Computed values

CaMn₉Si₂ [I4₁/amd] by GGA-PBE => magnetization M 0.72 Bohr magnetons per atom
AuTeI [P21/c], -1.5% biaxial strain in the (010) plane by DFT-LDA => calculated minimum direct energy gap 0.668 eV [experiment: unstrained AuTeI (P21/c): optical gap = 0.9 eV (approximate value, spectral reflectance)]
Zn₂SnGeO₆ [R3], (0001) biaxial strain, ε = +1.5% by MACE-MPA-0 (machine-learned potential) => average volume per atom 11.3 Å³ per atom
Hf₂Zr₂TiN₅ [R3̄m], (0001) biaxial strain, ε = +1% by GGA-PBEsol => average volume per atom 11.3 Å³ per atom
NbTaSi2 [Cmmm] by DFT-LDA => average Fermi velocity 7.303 10⁵ m/s
B20 ruthenium monosilicide, uniaxially strained by +1.5% along [111] by PET-OMat-S (machine-learned potential) => average volume per atom 13.4 Å³ per atom
ordered Ga₀.₈₇₅Al₀.₁₂₅P [P3m1] by GFN1-xTB (tight binding) => average volume per atom 22.4 Å³ per atom
KTaO3 [Pm-3m], -3.6% biaxial strain in the (001) plane by SCAN => average volume per atom 11.9 Å³ per atom [experiment: unstrained KTaO3 (Pm-3m): volume = 12.69 Å³/atom (298 K, diffraction)]
Sn₂Al [I4/mmm], uniaxially strained by -4.5% along [110] by GGA-PBEsol => calculated energy band gap 0.00 eV
RbCs3BrICl2 [P4/mmm] by HSE06@PBE => calculated minimum direct energy gap 5.168 eV
TiMoAl₂ [Pmmm] by GGA-PBEsol => N(E) within ~0.2 eV of EF 0.562 states/eV per atom, average Fermi velocity 3.972 10⁵ m/s
YInN2 [R-3m] by PET-OMat-S (machine-learned potential) => ΔEf -0.77 eV atom⁻¹
β-manganese dioxide, (100) biaxial strain, ε = -1% by MACE-MPA-0 (machine-learned potential) => strain energy 1.421 meV/atom, mean in-plane stress σ∥ (positive = tensile) -2.205 GPa
LiMnF₃ [R3̄], (112̄0) biaxial strain, ε = -1.5% by B3LYP => magnetization M 0.00 Bohr magnetons per atom
cesium auride [Pm3̄m], uniaxially strained by -1.5% along [111] by DFT-LDA => hole eff. mass (directional harmonic avg.) 0.094 m_e, strain energy 0.926 meV/atom, axial stress under uniaxial loading (tensile positive) -0.593 GPa
layered Li₂MnO₃ by PBE+U => largest single-site spin moment (m_max) 2.919 μ_B [experiment: ordered moment = 2.296 μB (single crystal, for Mn, 10 K, single-crystal neutron diffraction)]
LaAl₂Ge₂ [P3̄m1] by GGA-PBE => N(E) within ~0.2 eV of EF 0.353 states/eV per atom
AgAl [Pmmn], (010) biaxial strain, ε = +1.2% by PET-MAD-S 1.6 (machine-learned potential) => lowest q = 0 optical phonon frequency ν_opt (minus sign if imaginary) 93.36 cm-1
InGaSeTe [P6̄m2], at 4 GPa by PBE+D3(BJ) => lowest q = 0 optical phonon frequency ν_opt (minus sign if imaginary) 27.23 cm-1
stannite Cu2MnSnSe4 [I-42m], on the lattice of Cu2HgSnSe4 by GGA-PBEsol => calculated energy band gap 0.00 eV [experiment: unstrained Cu2MnSnSe4 (kesterite, I-4): band gap = 0.88 eV (direct)]
Pb₂BiTaO₆ [Amm2] by DFT-LDA => CBM effective mass 0.58 m_e
NaLa₂FeO₆ [R3̄], (112̄0) biaxial strain, ε = +1% by LAK => hole eff. mass (directional harmonic avg.) 3.525 m_e, largest single-site spin moment (m_max) 2.700 μ_B
ordered Ti₀.₅Hf₀.₅O₂ [Cmmm], (001) biaxial strain, ε = -1.6% by SevenNet-l3i5 (machine-learned potential) => average volume per atom 11.5 Å³ per atom
Nb₄MoCN₄ [R3m] by PET-OMat-S (machine-learned potential) => average volume per atom 11.0 Å³ per atom